formula  space group  system  experimental value  theory  remark  result
scandium diboride  P6/mmm  using the YB₂ cell parameters  -  LDA  -  elastic constant C13 -5.71 GPa; elastic constant C33 217.1 GPa; elastic constant C44 106.7 GPa; Poisson's ratio (Hill average) 0.026; longitudinal speed of sound in a polycrystal 9.204 km/s; transverse speed of sound in a polycrystal 6.420 km/s
NaLi2Sb  Fm-3m  -  -  PBEsol  -  lattice constant a 6.777 Å; density 3.385 g/cm³; mean distance to the nearest neighbour 2.935 Å; shortest distance from Sb to its first shell of neighbours 2.935 Å; longest distance from Sb to its first shell of neighbours 2.935 Å
MgZnTe₂  P3m1  -  -  PET-OMAD-S (machine-learned potential)  -  shear modulus (Hill average) 15.33 GPa; Young's modulus (Hill average) 40.88 GPa; elastic constant C11 61.47 GPa; elastic constant C12 31.99 GPa; elastic constant C13 26.06 GPa; elastic constant C33 76.82 GPa
zinc-blende GaAs  F-43m  -  volume = 22.59 Å³/atom (diffraction)  vdW-DF-cx  -  volume 22.9 Å³ per atom
NbRhCoAl  P4mm  -  -  PBEsol  -  resistivity times mean free path, ρλ (in the basal plane) 8.550 10⁻¹⁶ Ω m²; resistivity times mean free path, ρλ (along c) 9.135 10⁻¹⁶ Ω m²; Poisson's ratio (Hill average) 0.296; longitudinal speed of sound in a polycrystal 6.392 km/s; transverse speed of sound in a polycrystal 3.442 km/s; elastic Debye temperature 482.1 K
silver  -  -  C44 = 46.1 GPa (single crystal), Poisson's ratio = 0.37 (fcc), longitudinal speed of sound = 3.6 km/s (approximate), transverse speed of sound = 1590 m/s, or 1.59 km/s (from measured elastic properties), Debye temperature = 225 K (bulk)  PBE  -  elastic constant C44 43.54 GPa; Poisson's ratio (Hill average) 0.360; longitudinal speed of sound in a polycrystal 3.600 km/s; transverse speed of sound in a polycrystal 1.682 km/s; elastic Debye temperature 215.9 K
NiRuAl₂  P4/mmm  -  -  PBEsol  -  volume 12.5 Å³ per atom
NbTaN₂  P3̄m1  using the HfTaN₂ cell parameters  -  PBEsol  -  resistivity times mean free path, ρλ (in the basal plane) 13.27 10⁻¹⁶ Ω m²; resistivity times mean free path, ρλ (along c) 16.91 10⁻¹⁶ Ω m²
Cu₃La₂AlO₆  C2/m  -  -  r2SCAN  doubtful: the cell and its end members may not have kept one structure  energy of mixing from CuAlO2 and CuLaO2 in the R-3m structure 116.7 meV/atom
GaB3As4  P-43m  -  -  PBEsol  -  density 5.279 g/cm³; mean distance to the nearest neighbour 2.152 Å; lattice constant a 5.019 Å; mean distance from Ga to its 4 nearest neighbours 2.323 Å; mean distance from B to its 4 nearest neighbours 2.128 Å
beta-cristobalite silica  I4̄2d  under biaxial strain of +2% in the (001) plane  unstrained SiO2 (P3221): volume = 12.55 Å³/atom (diffraction)  Vashishta (force field)  -  volume 14.9 Å³ per atom
In₂AlPAs₂  I4̄m2  -  -  PBEsol  without LO-TO splitting  highest zone-center phonon frequency 354 cm⁻¹
WMoAgAl₅  P4/mmm  -  -  PBE  -  volume 15.6 Å³ per atom
hexagonal lanthana  -  P = 4 GPa  La2O3 (D5_2 type, P-3m1) at ambient pressure: a = 3.94, c = 6.14 Å; La2O3 (P-3m1) at ambient pressure: density = 6.58 g/cm³  PBEsol  -  lattice constant a 3.889 Å; lattice constant c 5.918 Å; density 6.980 g/cm³; mean distance to the nearest neighbour 2.402 Å; shortest distance from La to its first shell of neighbours 2.337 Å; longest distance from La to its first shell of neighbours 2.665 Å
bcc barium  -  -1.2% uniaxial deformation along [111]  -  LDA  -  density of states within about 0.2 eV of the Fermi level 1.224 states/eV per atom; mean Fermi velocity 3.956 10⁵ m/s; Drude plasma energy (mean over directions) 3.558 eV; Drude plasma energy (in the basal plane) 3.581 eV; Drude plasma energy (along c) 3.511 eV; resistivity times mean free path, ρλ (mean over directions) 20.41 10⁻¹⁶ Ω m²
NiPtAl₂  P4/mmm  -  -  PBEsol  -  bulk modulus 187 GPa
YLuNi₂Sb₂  P4̄m2  -  -  PET-OMAD-S (machine-learned potential)  -  volume 20.2 Å³ per atom
Al₂AsP  R3̄m  -  -  PET-OMAD-S (machine-learned potential)  without LO-TO splitting  highest zone-center phonon frequency 322 cm⁻¹
CdHgSe₂  P3m1  -  -  PBEsol  -  lowest optical phonon at the zone centre (negative if imaginary) 24.80 cm⁻¹
silicon  -  P = 4.5 GPa  Si (Fd-3m) at ambient pressure: static permittivity = 11.9 (bulk)  PBEsol  -  static dielectric constant 13.2
C  Fd-3m  +0.8% biaxial strain in the (001) plane  unstrained C (diamond, Fd-3m): band gap = 5.4 eV (298 K)  PBE0@PBE  -  computed band gap 5.61 eV
β1-PdZn  -  -  volume = 14.06 Å³/atom (diffraction)  PBE  -  volume 14.5 Å³ per atom
AgAl₃  Pm3̄m  -  -  PET-OMAD-S (machine-learned potential)  -  volume 16.3 Å³ per atom
Cs2SnBr5Cl  I4mm  -  -  PBEsol  -  formation energy -1.44 eV per atom
AgI  F-43m  -  volume = 34.31 Å³/atom (diffraction)  PBEsol  -  volume 33.5 Å³ per atom
rhodium metal  -  P = 15 GPa  -  r2SCAN  -  density of states within about 0.2 eV of the Fermi level 1.153 states/eV per atom; mean Fermi velocity 6.742 10⁵ m/s
AuCuSn2  P-3m1  -  -  PBEsol  -  lowest optical phonon at the zone centre (negative if imaginary) 84.04 cm⁻¹; resistivity from phonons at 300 K (in the basal plane) 6.904 μΩ cm; resistivity from phonons at 300 K (along c) 10.05 μΩ cm; electron-phonon coupling constant λ 0.387; electrons' mean free path at 300 K 13.51 nm
rock-salt KBr  Fm-3m  -  KBr (Fm-3m): highest zone-centre phonon = 115 cm⁻¹ (film, far-infrared transmission)  LDA  without LO-TO splitting  highest zone-center phonon frequency 131 cm⁻¹
Au₃Pb  Pm3̄m  -  -  PBEsol  -  lowest optical phonon at the zone centre (negative if imaginary) 49.39 cm⁻¹
Zr₂HfC₃  P3̄m1  using the Zr₂TiC₃ cell parameters  -  PBEsol+SOC  -  density of states within about 0.2 eV of the Fermi level 0.133 states/eV per atom
palladium sulfide  P4₂/mmc  -  PdS (P42/m): volume = 17.08 Å³/atom (diffraction)  PET-OMAD-S (machine-learned potential)  -  volume 18.3 Å³ per atom
LaAgSb2  P4/nmm  at 8 GPa  -  LDA  -  volume 22.7 Å³ per atom